According to PBEsol, HfSn2O6 [I4/mmm] has a calculated smallest direct gap of 0.998 eV.
According to revPBE, β-FeB [Pnma] (+1% biaxial strain in the (001) plane) has a magnetic moment of 0.62 μB per atom. Measurements on unstrained FeB (Pnma) find a saturation moment per atom of 0.549 μB (powder, magnetometry).
At the MACE-MPA-0 (machine-learned potential) level, W₂MoN₃ [I4/mmm] shows an elastic constant C44 of 38.99 GPa, a Poisson's ratio (Hill average) of 0.396, a longitudinal speed of sound in a polycrystal of 6.202 km/s, a transverse speed of sound in a polycrystal of 2.575 km/s and an elastic Debye temperature of 397.0 K.
At the PBEsol level, SnSi₄C₅ [P3m1] shows a hole mass (harmonic mean over directions) of 0.600 m_e, a shear modulus (Hill average) of 152.2 GPa, a Young's modulus (Hill average) of 363.3 GPa, an elastic constant C11 of 422.2 GPa and an elastic constant C12 of 99.27 GPa.
According to rev-vdW-DF2, MoSnW₂Se₄Te₄ [Cm] (under biaxial strain of -1% in the (100) plane) has a density of states within about 0.4 eV of the Fermi level of 0.236 states/eV per atom, an energy relative to the unstrained cell of 2.237 meV/atom and a mean in-plane stress, positive in tension of -1.370 GPa.
At the LDA level, CdTbAs [P-6m2] (cell parameters taken from TbInAs) shows a magnetic moment of 2.14 μB per atom.
At the PET-OMat-S (machine-learned potential) level, CuAu-ordered Ga₂AsSb ((001) plane strained biaxially by +3%, remaining dimensions unchanged) shows a lowest optical phonon at the zone centre (negative if imaginary) of 65.77 cm⁻¹.
At the LAK level, YGa5N6 [P2/m] (remark: doubtful: it includes the strain energy of another functional's geometry) shows a formation energy of -0.37 eV per atom.
According to LDA, ZrHfO₄ [P-4m2] (under biaxial strain of -1.5% in the (001) plane) has a calculated smallest direct gap of 4.398 eV.
At the PBE level, Sn₂CdSr [Amm2] shows a volume of 31.9 Å³ per atom.
At the PBE+U level, PbMnO₄ [Cmmm] shows a magnetic moment of 0.50 μB per atom.
At the CHGNet 0.3.0 (machine-learned potential) level, MnLi₂F₅ [C2/c] (uniaxially strained by +1% along [010]) (remark: not the ground state) shows a volume of 11.2 Å³ per atom. In experiments on unstrained MnLi2F5 (C2/c), the volume is 10.62 Å³/atom (diffraction).
At the PBEsol level, PtTa₃Si₄ [Pm] shows a calculated band gap of 0.00 eV.
According to PBEsol, TiZrBa₂O₆ [P4mm] (under biaxial strain of -1.5% in the (001) plane) has a lattice constant a of 5.648 Å, a lattice constant c of 4.220 Å, a density of 6.288 g/cm³, a mean distance to the nearest neighbour of 2.118 Å, a shortest distance from Zr to its first shell of neighbours of 2.065 Å and a longest distance from Zr to its first shell of neighbours of 2.144 Å.
According to PBE, rhombohedral TiBaO₃ [R3m] (under biaxial strain of -1.6% in the (0001) plane) has a calculated band gap of 2.51 eV. When unstrained TiBaO3 (tetragonal, P4mm) is measured, the band gap is 3.2 eV (approximate).
According to PBE+D3(BJ), AlInN₂ [Pmn2₁] (under biaxial strain of +1.5% in the (001) plane) has a hole mass (harmonic mean over directions) of 0.418 m_e.
At the PET-OMAD-S+D3(BJ) (machine-learned potential) level, PtZrS₄ [P2/m] (under biaxial strain of -3% in the (100) plane) shows an energy relative to the unstrained cell of 14.55 meV/atom and a mean in-plane stress, positive in tension of -4.389 GPa.
At the SCAN level, rhombohedral FeBiO₃ [R3c] ((0001) plane strained biaxially by -4.5%, remaining dimensions unchanged) (remark: not the ground state) shows a density of states within about 0.2 eV of the Fermi level of 0.326 states/eV per atom, a spin polarisation near the Fermi level of -36.56 % and a largest spin moment on one atom of 3.900 μB. In experiments on FeBiO3 (R3c), the ordered moment is 3.9 μB (for Fe, give or take 0.2, including the spin that spreads onto neighbouring oxygen, at 5 K, by inelastic neutron scattering, on a single crystal).
At the PBE level, InNaCs₂Cl₆ [Fm-3m] (under biaxial strain of +1.6% in the (001) plane) shows an electron effective mass of 0.44 electron masses.
According to PBEsol, a two-dimensional structure of ReWS₄ has a density of states within about 0.2 eV of the Fermi level of 0.476 states/eV per atom.
At the LDA level, MoCrCaO₆ [P312] (cell parameters taken from CaTiMoO₆) shows a density of states within about 0.2 eV of the Fermi level of 0.549 states/eV per atom, a spin polarisation near the Fermi level of 100 % and a largest spin moment on one atom of 1.752 μB.
According to r²SCAN+D3(BJ), LiSbTe₂ [R-3m] (remark: doubtful) has an electron effective mass of 0.24 electron masses.
According to MACE-MPA-0 (machine-learned potential), a sheet of Al2SeS (+2% biaxial strain in its plane) has an energy relative to the unstrained cell of 6.773 meV/atom and a mean in-plane stress, positive in tension of 1.707 N/m.
At the PET-OMat-S (machine-learned potential) level, Pt₃CoFe₃ [Cm] shows a bulk modulus of 152 GPa.
At the HSE06@PBE level, a two-dimensional structure of WSeTe (uniaxial ε = +0.75% along the shortest lattice translation) shows a calculated smallest direct gap of 1.940 eV.
At the SevenNet-0 (machine-learned potential) level, CdPbSeTe [R3m] (uniaxially strained by -3% along [11-20]) shows an energy relative to the unstrained cell of -6.359 meV/atom and a uniaxial stress, positive in tension of 0.055 GPa.
At the LDA level, InTe [P6₃/mmc] shows a lowest optical phonon at the zone centre (negative if imaginary) of 18.17 cm⁻¹.
At the LDA level, a sheet of GeSe shows a hole mass (harmonic mean over directions) of 0.123 m_e.
According to PBE, MnP-type PdSi [Pnma] (under biaxial strain of +0.75% in the (001) plane) has a volume of 15.2 Å³ per atom. Measurements on unstrained PdSi (Pnma) find a volume of 14.65 Å³/atom (diffraction).
According to PBE+D3(BJ), MoReTi₂S₈ [P3m1] has a volume of 17.7 Å³ per atom.
At the PBEsol level, Hf₂PbSrO₆ [I-42m] shows a formation energy of -3.08 eV per atom.
At the LDA level, LaSbIn₂O₆ [P-3m1] (under 3 GPa pressure) shows a calculated band gap of 0.81 eV.